orthorhombic BaTiO$_{3}$ by PBE → mass density 5.715 g/cm3, mean nearest-neighbour (NN) spacing 2.069 Å, length of lattice vector a 3.982 Å, lattice parameter b 5.808 Å, unit cell dimension c 5.859 Å, min. NN distance for Ti 1.849 Å; vs measured: a = 3.981, b = 5.671, c = 5.69 Å (diffraction, on the paper's own axes); BaTiO3 (phase not stated): density 5.9 g/cm³ (described as isotropic)
ordered Sc$_{0.5}$Al$_{0.5}$N (P3m1, trigonal) by PBE → mass density 3.310 g/cm3, mean nearest-neighbour (NN) spacing 1.969 Å, length of lattice vector a 3.316 Å, unit cell dimension c 15.80 Å, average Sc-site bond length (4 nearest neighbors) 2.066 Å
TaMoS$_{4}$ (P$\bar{6}$m2, hexagonal) by PBE+D3(BJ) → mass density 6.218 g/cm3, mean nearest-neighbour (NN) spacing 2.433 Å, length of lattice vector a 3.227 Å, unit cell dimension c 12.00 Å, average Mo-site bond length (6 nearest neighbors) 2.415 Å
Lu$_{2}$NiSiS$_{6}$ (P4/mmm, tetragonal) by PBEsol → mass density 5.902 g/cm3, mean nearest-neighbour (NN) spacing 2.369 Å, length of lattice vector a 4.441 Å, unit cell dimension c 8.972 Å, average Lu-site bond length (12 nearest neighbors) 3.161 Å